DFT results

According to PBEsol, CuPt-ordered InGaSb2 in R3m (+1.5% biaxial strain in the (0001) plane) has an average volume per atom of 32.3 Å³ per atom.
According to PBE+D3(BJ), MoReTe4 in #187 has an average volume per atom of 24.0 Å³ per atom.
According to PBE, RuNi3Cu2Al4 in #156 has an average volume per atom of 14.0 Å³ per atom.
According to PBE, B1 yttrium bismuthide has an average volume per atom of 31.7 Å³ per atom.
At the CHGNet 0.3.0 (machine-learned potential) level, Ca2WReO6 in #225 shows an average volume per atom of 13.1 Å³ per atom.
According to LAK, face-centered cubic iridium (-0.75% equibiaxial strain in (111)) has an average volume per atom of 14.5 Å³ per atom. In experiments on unstrained Ir (Fm-3m), the volume is 14.15 Å³/atom (diffraction).
According to PBE+D3(BJ), HfSSe in #156 has an average volume per atom of 22.9 Å³ per atom.
According to PET-OMat-S (machine-learned potential), Hf2ZrTaO8 in #38 has an average volume per atom of 11.1 Å³ per atom.
At the PBEsol level, Sb4Te2Se in #166 shows an average volume per atom of 29.7 Å³ per atom.
According to PBEsol, grattarolaite (Fe3PO7) (remark: not the ground state) has an average volume per atom of 11.8 Å³ per atom. Experiment gives it a volume of 11.54 Å³/atom (diffraction).
According to SevenNet-l3i5 (machine-learned potential), Pd2NiPtGe4 in Pm (-1.5% biaxial strain in the (100) plane) has an average volume per atom of 15.8 Å³ per atom.
According to SevenNet-0 (machine-learned potential), Cs2CuAsCl6 in #225 has an average volume per atom of 27.2 Å³ per atom.
At the PET-MAD-S 1.6 (machine-learned potential) level, SnSi4C5 in #160 shows an average volume per atom of 11.5 Å³ per atom.
According to LDA, zinc-blende indium nitride has an average volume per atom of 15.3 Å³ per atom. Experimentally, InN (P63mc) has a volume of 15.39 Å³/atom (diffraction).
According to SevenNet-0 (machine-learned potential), Hf6TaC7 in #166 has an average volume per atom of 12.4 Å³ per atom.
At the GFN1-xTB (tight binding) level, GaAlP2 in #10 shows an average volume per atom of 23.0 Å³ per atom.
According to PET-OMat-S (machine-learned potential), PdNiSi in #189 (+3% uniaxial deformation along [0001]) has an average volume per atom of 12.8 Å³ per atom.
At the vdW-DF-cx level, RuRhAl2 in #123 shows an average volume per atom of 13.4 Å³ per atom.
According to SevenNet-l3i5 (machine-learned potential), NaCrN2 in I-42d (-0.8% biaxial strain in the (001) plane) has an average volume per atom of 13.4 Å³ per atom.
According to PBEsol, PtPdTe2Se2 in Pm (-1.2% uniaxial strain along [010]) has an average volume per atom of 21.6 Å³ per atom.
At the PBEsol level, TiSi2C3 in #156 (-0.75% equibiaxial strain in (0001)) shows an average volume per atom of 11.1 Å³ per atom.
According to PBE+D3(BJ), β-magnesium arsenide has an average volume per atom of 21.1 Å³ per atom. In the lab, Mg3As2 (Pn-3m) shows a volume of 22.70 Å³/atom (diffraction).
At the PET-OMAD-S (machine-learned potential) level, Sn4S5Se3 in #160 (-2.25% uniaxial deformation along [1-100]) shows an average volume per atom of 23.8 Å³ per atom.
According to PBEsol, In2GeSiO7 in Cm has an average volume per atom of 12.5 Å³ per atom.
According to r2SCAN, SiO2 in P6222 has an average volume per atom of 13.6 Å³ per atom. As measured, it has a volume of 13.23 Å³/atom (diffraction).
According to revPBE, Pt2PdTiSi4 in #6 has an average volume per atom of 15.7 Å³ per atom.
At the PET-OMAD-S+D3(BJ) (machine-learned potential) level, InGaSe2 in #164 (+1.2% equibiaxial strain in (0001)) shows an average volume per atom of 25.6 Å³ per atom.
At the PBEsol level, thortveitite-type magnesium pyroarsenate (+0.8% uniaxial deformation along [100]) shows an average volume per atom of 11.9 Å³ per atom. When unstrained Mg2As2O7 (C2/m) is measured, the volume is 11.77 Å³/atom (diffraction).
According to PET-OMAD-S (machine-learned potential), MgZnO2 in #156 (-2.25% equibiaxial strain in (0001)) has an average volume per atom of 11.6 Å³ per atom.
At the r2SCAN level, TiNb2Mo3N6 in #156 shows an average volume per atom of 10.2 Å³ per atom.
At the r2SCAN level, La2FeAlO6 in #123 (remark: doubtful) shows an average volume per atom of 11.4 Å³ per atom.
According to PET-OMat-S (machine-learned potential), CaF2 (calcium fluoride) in #225 has an average volume per atom of 14.0 Å³ per atom. As measured, it has a volume of 13.50 Å³/atom (100 K, diffraction).